Simulation summary

compound & space group & functional & result & experiment \\
\hline
SbAsO$_{2}$F$_{2}$ & P$\bar{1}$ & HSE & computed lowest direct bandgap 4.95 eV & - \\
Bi$_{3}$O$_{2}$SCl$_{3}$ & P4mm & r2SCAN+rVV10 & energy separation between the highest and second-highest valence bands at the VBM k-point 1.37 eV; closest approach in energy of the next band to the lowest conduction band in the vicinity of the CBM 0.34 eV; closest approach in energy of the top valence band to the next lower band around the VBM 1.23 eV; mean effective mass m* of the heavier charge carrier 0.29 m_e & - \\
LaThN2Br & P2/m & r2SCAN+rVV10 & ρ 7.32 g cm⁻³; ΔE vs. competing phases -56 meV atom⁻¹; atomisation energy per atom 6.41 eV per atom & - \\
Cd$_{7}$Te$_{6}$Br$_{2}$ & P$\bar{4}$m2 & r2SCAN+rVV10 & magnetization M 0.00 μB per atom & - \\
L12 AlPt$_{3}$ & - & r2SCAN, for the best-conducting or the mean polarisation & lowest plasmon energy for the electric field along the most conductive direction or averaged over directions 18.88 eV & - \\
KZrO2 & R-3m & r²SCAN & magnetization M 0.00 μB per atom & - \\
rhombohedral bismuth triiodide & - & HSE & computed lowest direct bandgap 3.18 eV & smallest direct gap 1.96 eV (single crystal, spectroscopic ellipsometry) \\
WVCsO$_{6}$ & P4$_{1}$ & r²SCAN & clamped-ion dielectric permittivity ε(∞) 4.90; lowest optical phonon frequency 40 1/cm; top of the phonon spectrum at Γ with the LO–TO correction applied 962 1/cm; maximum principal refractive index n$_{max}$ 2.28; maximum principal value of the vanadium Born effective charge tensor 9.28 e & - \\